Calculated properties

Task: estimate the r2SCAN result for CaCuSi$_{4}$O$_{10}$ (P4/ncc) (evaluated at temperature T = 300 K).
Answer: lattice thermal conductivity κ$_{L}$ in the a direction 2.9 W/(m·K) and κ$_{L}$ along b 2.9 W/(m·K)

Q: What does r²SCAN with spin–orbit coupling give for Co14RhIr (P4/mmm)?
A: The μ$_{orb}$ of Rh (spins ∥ c) is 0.060 μ_B, the μ$_{orb}$ of Ir (spins ∥ c) is 0.135 μ_B, the m$_{orb}$(Rh) for M ∥ a is 0.061 μ_B and the m$_{orb}$(Ir) for M ∥ a is 0.145 μ_B.

Task: estimate the r2SCAN result for ZrPtZn$_{2}$ (Cmcm).
Answer: EFG tensor eigenvalue V$_{zz}$ for Pt -11.8 ×10²¹ V/m² and platinum electric field gradient (EFG) asymmetry parameter 0.20

Q: What does r2SCAN give for the 197Au Mössbauer spectrum of Ca3Au2In3 (P-62m)?
A: The quadrupole splitting ΔE$_{Q}$ of Au is 3.22 mm/s, the EFG tensor eigenvalue V$_{zz}$ for Au is 30.4 ×10²¹ V/m² and the gold electric field gradient (EFG) asymmetry parameter is 0.00.

Task: estimate the r²SCAN with spin–orbit coupling result for Mn$_{3}$FeRh$_{4}$ (Pmmm).
Answer: magnetocrystalline anisotropy constant 0.26 MJ/m³ and MAE 0.046 meV per magnetic atom

Q: What does HSE06 give for Vac$_\text{O}$-Vac$_\text{O}$ in alpha-quartz GeO$_{2}$ (P3$_{1}$21) (remark: v_O–v_O(+2) may not be converged)?
A: The M$_{tot}$ (q = +2) is 0 μ_B.

Task: estimate the r²SCAN+rVV10 result for the MoO$_{2}$(100) [P2$_{1}$/c]/ZnAl$_{2}$O$_{4}$(111) [Fd-3m] interface.
Answer: interface dipole potential -2.22 eV

Task: estimate the r2SCAN result for Ti$_{2}$V$_{3}$Cr (R-3m).
Answer: average spin moment m$_{s}$ per V site including the moments it induces 0.59 μ_B and average spin moment m$_{s}$ per Cr site including the moments it induces 1.33 μ_B

Q: What does r²SCAN shifted to the HSE06 gap give for Li$_{5}$Ce$_{5}$Si$_{4}$N$_{12}$ (P-4b2)?
A: The calculated absorption onset energy minus bandgap is 0.02 eV, the photon energy hν at the 10 per micron onset of direct absorption is 2.49 eV, the direct absorption coefficient at 589 nm is 0.00 per μm and the ideal PCE at 0.5 μm absorber thickness (direct transitions only) is 14.7 %.

Q: What does HSE06 give for MnSc3S6 (R3)?
A: The calculated E$_{g}$ is 0.1 eV.

Q: What does r2SCAN give for CaZnSi$_{2}$N$_{4}$ (I-4)?
A: The h⁺ polaron eff. mass is 9.0 m0.

Q: What does r²SCAN with spin–orbit coupling give for Zr$_{2}$Fe$_{2}$Co$_{2}$GaAl (P-4m2)?
A: The m$_{orb}$(Fe) for M ∥ a is 0.049 μ_B.

Q: What does r2SCAN give for the 197Au Mössbauer spectrum of Y$_{3}$Mg$_{3}$CuAuZn (P-6)?
A: The quadrupole splitting ΔE$_{Q}$ of Au is 2.00 mm/s, the EFG tensor eigenvalue V$_{zz}$ for Au is 18.9 ×10²¹ V/m² and the gold electric field gradient (EFG) asymmetry parameter is 0.00.

Q: What does r²SCAN with spin–orbit coupling give for BaCrSe$_{2}$ (P4/nmm)?
A: The μ$_{orb}$ of Cr (spins ∥ c) is -0.009 μ_B and the m$_{orb}$(Cr) for M ∥ a is 0.005 μ_B.

Q: What does r²SCAN with spin–orbit coupling give for Hf$_{5}$TaFe$_{4}$ (P4/mmm)?
A: The magnetocrystalline anisotropy constant is 0.0088 MJ/m³ and the MAE is 0.0023 meV per magnetic atom.

Task: estimate the r2SCAN result for the 197Au Mössbauer spectrum of Zr$_{2}$Cu$_{3}$AuAl$_{2}$ (P3m1).
Answer: quadrupole splitting ΔE$_{Q}$ of Au -0.44 mm/s, EFG tensor eigenvalue V$_{zz}$ for Au -4.17 ×10²¹ V/m² and gold electric field gradient (EFG) asymmetry parameter 0.00

Task: estimate the r²SCAN+rVV10 result for the CuS(0001) [P6$_{3}$/mmc]/Ge$_{2}$Sb$_{2}$Te$_{5}$(0001) [P-3m1] interface (remark: this method failed a lab check: work of separation).
Answer: interfacial work of separation 0.40 J/m²

Task: estimate the r2SCAN result for DyAuGe (P6$_{3}$mc).
Answer: EFG tensor eigenvalue V$_{zz}$ for Au 18.3 ×10²¹ V/m², gold electric field gradient (EFG) asymmetry parameter 0.00, Au quadrupolar coupling constant C$_{Q}$ (absolute value) 242 MHz and highest nuclear quadrupole resonance frequency of gold 121 MHz

Task: estimate the HSE06 with spin–orbit coupling result for ScSb3S6 (P21/m).
Answer: thermopower of the undoped material at 600 K assuming DOS-proportional scattering -534 uV/K

Q: What does HSE06 with spin–orbit coupling give for the Ga$_{0.5}$Al$_{0.5}$N–Al$_{0.75}$In$_{0.25}$N heterointerface, coherently strained to (0001)-oriented GaN (remark: this method failed a lab check: barrier for holes)?
A: The valence band discontinuity ΔE$_{v}$ (positive if higher in the first layer) is -0.016 eV.

Task: estimate the r2SCAN result for La$_{3}$CoInS$_{7}$ (P6$_{3}$).
Answer: calculated direct band gap 0.96 eV

Task: estimate the r²SCAN+rVV10 and r²SCAN result for CuCd$_{2}$GaSe$_{4}$ (I-42m).
Answer: h⁺ polaron eff. mass 1.0 m0

Q: What does r2SCAN give for the neutral point defect Vac$_\text{Al}$ in chalcopyrite CuAlSe$_{2}$ (in the aluminum-rich limit) (remark: ends as Cu on Al's site beside a vacancy of Cu)?
A: The ΔM$_{tot}$ is 1.1 μ_B.

Q: What does r2SCAN give for Ta5W4Au (P4/mmm)?
A: The EFG tensor eigenvalue V$_{zz}$ for Au is -10.4 ×10²¹ V/m², the gold electric field gradient (EFG) asymmetry parameter is 0.00, the Au quadrupolar coupling constant C$_{Q}$ (absolute value) is 138 MHz and the highest nuclear quadrupole resonance frequency of gold is 69.0 MHz.

Task: estimate the r²SCAN+rVV10 result for RaYAuSe$_{3}$ (Cmcm).
Answer: EFG tensor eigenvalue V$_{zz}$ for Ra -5.46 ×10²¹ V/m², EFG tensor eigenvalue V$_{zz}$ for Au -8.33 ×10²¹ V/m² and gold electric field gradient (EFG) asymmetry parameter 0.75

Q: What does r2SCAN give for the 197Au Mössbauer spectrum of Cs$_{2}$AgAuH$_{6}$ (I4/mmm)?
A: The quadrupole splitting ΔE$_{Q}$ of Au is 9.23 mm/s, the EFG tensor eigenvalue V$_{zz}$ for Au is 87.0 ×10²¹ V/m² and the gold electric field gradient (EFG) asymmetry parameter is 0.00.

Task: estimate the r²SCAN+rVV10 result for Sr8RhZn2 (C2/m).
Answer: N(E$_{F}$) 0.62 per eV per atom and bare Sommerfeld coefficient 16.1 mJ/(mol K²)

In the lab, K2Ce(PO4)2 (P21/c) shows a band gap of 2.46 eV (optical absorption).
Task: estimate the G0W0 and the Bethe-Salpeter equation, for the lowest exciton, which may be dark or indirect result for K$_{2}$Ce(PO$_{4}$)$_{2}$ (I4$_{1}$/amd) (r2SCAN-optimized structure).
Answer: calculated optical (excitonic) gap 2.38 eV

Q: What does r2SCAN give for Co3AuSi6 (R-3m)?
A: The EFG tensor eigenvalue V$_{zz}$ for Au is -44.2 ×10²¹ V/m², the gold electric field gradient (EFG) asymmetry parameter is 0.00, the Au quadrupolar coupling constant C$_{Q}$ (absolute value) is 585 MHz and the highest nuclear quadrupole resonance frequency of gold is 293 MHz.

Task: estimate the r²SCAN with HSE06 band edges result for the point defect Si$_\text{Al}$ in β-Al$_{2}$TiO$_{5}$ (Cmcm) (under the most favorable growth conditions for the defect) (remark: further charges may be stable).
Answer: energy of defect formation with the Fermi level at the gap centre -0.61 eV

Task: estimate the r2SCAN result for Hf2AuGa2 (P4/mbm).
Answer: Au quadrupolar coupling constant C$_{Q}$ (absolute value) 84.9 MHz and highest nuclear quadrupole resonance frequency of gold 42.4 MHz

Q: What does r2SCAN give for Hf$_{6}$Rh$_{7}$Al$_{16}$ (Fm-3m)?
A: The energy of the lowest plasmon mode is 18.74 eV.